When Ca1 Sc2 Se4 (space group I422) (using the CaAl2Se4 cell parameters) is calculated with GGA-PBEsol, the lowest optical phonon frequency at Γ (imaginary shown as negative) is 44.56 1/cm.
When RuRh3 (space group Cmmm) is calculated with r²SCAN, the lowest optical phonon frequency at Γ (imaginary shown as negative) is 123.2 1/cm, the e-ph coupling constant is 0.491 and the conduction-electron mean free path at 300 K is 5.956 nm.
We ran r²SCAN on In2 N4 Sc1 Y1 (space group P4/mmm) (+2.4% isotropic strain within the (001) plane) (remark: doubtful) and found that its lowest optical phonon frequency at Γ (imaginary shown as negative) is -146.9 1/cm.
We ran MACE-MPA-0 (machine-learned potential) on Al1 Au1 Hf1 (space group P-6m2) and found that its lowest optical phonon frequency at Γ (imaginary shown as negative) is 75.77 1/cm.
We ran SevenNet-l3i5 (machine-learned potential) on Co1 Ru2 (space group P63/mmc) (using the Fe2Co cell parameters) and found that its lowest optical phonon frequency at Γ (imaginary shown as negative) is -67.36 1/cm.
We ran r²SCAN on Sn2 Ta1 V1 (space group I4mm) (P = 2 GPa) and found that its lowest optical phonon frequency at Γ (imaginary shown as negative) is 68.75 1/cm.
When C1 Si2 Sn5 (space group P3m1) is calculated with SevenNet-0 (machine-learned potential) (remark: doubtful: it relaxed to a cell whose proportions differ from the given one's by over 8%), the lowest optical phonon frequency at Γ (imaginary shown as negative) is -25.57 1/cm.
We ran SevenNet-l3i5 (machine-learned potential) on Hg2 Se3 Te1 Zn2 (space group P3m1) and found that its lowest optical phonon frequency at Γ (imaginary shown as negative) is 20.39 1/cm.
We ran PET-OMat-S (machine-learned potential) on platinum ditelluride (space group P-3m1) (uniaxially strained by +1% along [11-20], zero transverse strain) and found that its lowest optical phonon frequency at Γ (imaginary shown as negative) is 106.6 1/cm.
When In1 Ir2 Y2 (space group Immm) (+1.5% isotropic strain within the (100) plane) is calculated with HSE, the lowest optical phonon frequency at Γ (imaginary shown as negative) is 78.43 1/cm.
We ran r²SCAN on tritin tetranitride (space group Pnma) (using the Zr3N4 cell parameters) and found that its lowest optical phonon frequency at Γ (imaginary shown as negative) is -75.88 1/cm.
We ran r²SCAN on F6 Rb2 Rh1 Tl1 (space group Fm-3m) and found that its lowest optical phonon frequency at Γ (imaginary shown as negative) is -70.00 1/cm.
When ZnSiPSb (space group Cc) (-0.75% biaxial strain in the (001) plane) is calculated with GGA-PBEsol, the lowest optical phonon frequency at Γ (imaginary shown as negative) is 67.70 1/cm.
We ran LDA on AlPS4 (space group I-4) and found that its lowest optical phonon frequency at Γ (imaginary shown as negative) is 111.3 1/cm.
When Cd2 Mg1 Te4 Zn1 (space group Cm) is calculated with GGA-PBEsol, the lowest optical phonon frequency at Γ (imaginary shown as negative) is 29.98 1/cm.
When Ti5Ir (space group P4/mmm) is calculated with GGA-PBEsol, the lowest optical phonon frequency at Γ (imaginary shown as negative) is 105.6 1/cm.
When Pd3 Rb2 Se4 (space group Fmmm) (using the Cs2Pd3Se4 cell parameters) is calculated with SevenNet-l3i5 (machine-learned potential), the lowest optical phonon frequency at Γ (imaginary shown as negative) is 33.99 1/cm.
We ran GGA-PBEsol on O1 Sr1 Te1 Zn1 (space group P63mc) (-0.75% isotropic strain within the (10-10) plane) and found that its lowest optical phonon frequency at Γ (imaginary shown as negative) is 42.76 1/cm, its mean high-frequency relative permittivity is 6.215 and its static refractive index n(0) averaged over directions is 2.493.
When F1 H2 Tl3 (space group I4/mmm) is calculated with HSE (remark: doubtful: it relaxed to a cell whose proportions differ from the given one's by over 8%), the lowest optical phonon frequency at Γ (imaginary shown as negative) is -423.3 1/cm.
When S1 Sc2 (space group P4/nmm) (+1.5% isotropic strain within the (100) plane) is calculated with HSE, the lowest optical phonon frequency at Γ (imaginary shown as negative) is 114.0 1/cm.
We ran SevenNet-l3i5 (machine-learned potential) on B1 Pt6 Y2 (space group Fm-3m) and found that its lowest optical phonon frequency at Γ (imaginary shown as negative) is 73.60 1/cm.
When wolframite-type nickel(II) molybdate (-1% isotropic strain within the (001) plane) is calculated with HSE (remark: not the ground state), the lowest optical phonon frequency at Γ (imaginary shown as negative) is 102.7 1/cm.
When ordered Cs2Se0.5S2.5 (space group Cm) is calculated with PET-MAD-S 1.6 (machine-learned potential), the lowest optical phonon frequency at Γ (imaginary shown as negative) is 37.27 1/cm.
We ran GGA-PBEsol on magnesium metagermanate ilmenite and found that its lowest optical phonon frequency at Γ (imaginary shown as negative) is 197.3 1/cm, its lattice thermal conductivity at 300 K, averaged over x, y and z is 15.40 W/m·K, its κ_lat ⊥ c at 300 K is 16.56 W/m·K, its c-axis lattice thermal conductivity at 300 K is 13.10 W/m·K and its average κ_L at 300 K (isotopically pure) is 15.79 W/m·K.
When Ag1 Pd2 W1 (space group P4/mmm) (-0.75% isotropic strain within the (001) plane) is calculated with HSE, the lowest optical phonon frequency at Γ (imaginary shown as negative) is 87.71 1/cm.
When MgP2O6 (space group C2/m) is calculated with HSE, the lowest optical phonon frequency at Γ (imaginary shown as negative) is -312.5 1/cm.
We ran GGA-PBEsol on alpha-TeO2 (space group P41212) (-1% biaxial strain in the (110) plane) and found that its lowest optical phonon frequency at Γ (imaginary shown as negative) is 64.50 1/cm, its mean high-frequency relative permittivity is 6.169 and its static refractive index n(0) averaged over directions is 2.484. When unstrained TeO2 (P41212) is measured, the refractive index is 2.35. When unstrained TeO2 (alpha, tetragonal paratellurite, P41212) is measured, the electronic permittivity is 5.38 (single crystal, along c, 300 K, FT-IR reflectance).
We ran GGA-PBEsol on Mo2SnN (space group R3m) and found that its lowest optical phonon frequency at Γ (imaginary shown as negative) is 88.73 1/cm.
We ran PET-OMAD-S (machine-learned potential) on ordered Y2S2.5Te0.5 (space group C2/m) and found that its lowest optical phonon frequency at Γ (imaginary shown as negative) is 60.74 1/cm.
We ran HSE06+D3 on P1 Se4 Y1 (space group P-1) and found that its lowest optical phonon frequency at Γ (imaginary shown as negative) is 55.63 1/cm.
When MgAg2SnTe4 (space group I-4) (-1.2% uniaxial strain along [100]) is calculated with r²SCAN, the lowest optical phonon frequency at Γ (imaginary shown as negative) is 27.79 1/cm.
We ran PET-OMat-S (machine-learned potential) on Pb6 S1 Se5 (space group C2/m) ((100) biaxial strain, ε_∥ = +1%, ε_⊥ = 0) and found that its lowest optical phonon frequency at Γ (imaginary shown as negative) is -29.14 1/cm.